Computed values

At the PBE level, ZrNiAl-type YPdAl shows an a-axis length of 7.173 angstrom, a unit-cell parameter c of 4.065 angstrom, a mass density of 6.113 g/cm^3, an average nearest-neighbor distance of 2.788 angstrom and a shortest interatomic distance of 2.651 angstrom. Experimentally, it has a = 7.22, c = 3.943 Å (300 K, X-ray powder diffraction).
According to PBE, HfC (space group I4/mmm) (at a (001) biaxial strain of -0.8%) has an a-axis length of 3.260 angstrom and a unit-cell parameter c of 4.671 angstrom.
At the PBEsol level, a Bi_{Pb} center in PbF2 (space group R-3m) (25% Bi doping, -3% biaxial strain in the (111) plane) shows an a-axis length of 4.041 angstrom, a unit-cell parameter c of 10.79 angstrom, an average distance from the dopant site to its 8 nearest neighbors of 2.552 angstrom and a change in cell volume per atom of 2.027 %.
According to PBE+D3(BJ), ordered Zr0.5Ti0.5Cl3 (space group P-31m) has an a-axis length of 6.266 angstrom and a unit-cell parameter c of 5.878 angstrom.
According to rVV10, a Sb_{Sn} center in SnPb3O4 (space group I4mm) (1/4 substitution) has an a-axis length of 5.689 angstrom, a unit-cell parameter c of 9.846 angstrom, an average distance from the dopant site to its 4 nearest neighbors of 2.118 angstrom and a change in cell volume per atom of -1.682 %.
At the PBE level, a Pb_{In} center in bcc In (1/32 substitution) shows an a-axis length of 3.821 angstrom, an average distance from the dopant site to its 8 nearest neighbors of 3.360 angstrom and a change in cell volume per atom of 0.887 %.
According to PBE, a Zn_{In} center (next to 3 As and 1 P) in In3P2As (space group P3m1) (1/12 substitution) has an a-axis length of 4.217 angstrom and an average distance from the dopant site to its 4 nearest neighbors of 2.463 angstrom.
According to PBE, HfMoCN (space group P3m1) has an a-axis length of 3.000 angstrom, a unit-cell parameter c of 5.775 angstrom, a mass density of 11.09 g/cm^3, an average nearest-neighbor distance of 2.218 angstrom and a shortest interatomic distance of 2.177 angstrom.